| crystal | space group | system | functional | remark | maximum zone-center phonon frequency (no LO-TO splitting) [cm^-1] | measured |
|---|---|---|---|---|---|---|
| Li4Rh2HgPb | R3m | - | MACE-MPA-0 (machine-learned potential) | without LO-TO splitting | 357 | - |
| Sr$_3$PCl$_3$ | Pm$\bar{3}$m | - | GGA-PBEsol | without LO-TO splitting | 226 | - |
| ordered AlAs$_{0.25}$Sb$_{0.75}$ | R3m | +1% biaxial strain in the (0001) plane | PET-OMat-S+D3(BJ) (machine-learned potential) | without LO-TO splitting | 358 | - |
| Mg$_2$SO | P4/mmm | -0.5% biaxial strain in the (001) plane | GGA-PBEsol | without LO-TO splitting | 477 | - |
| Au$_2$Pb | Fd$\bar{3}$m | - | revPBE | without LO-TO splitting | 162 | - |
| Mg$_3$Zn$_3$STe$_5$ | P3m1 | - | PET-OMat-S+D3(BJ) (machine-learned potential) | without LO-TO splitting | 374 | - |
| TiAlC2 | P4/mmm | - | PET-OMat-S (machine-learned potential) | without LO-TO splitting | 626 | - |
| wurtzite CdTe | P6$_3$mc | - | WC | without LO-TO splitting | 156 | CdTe (F-43m): highest zone-centre phonon 141 cm⁻¹ (Raman scattering) |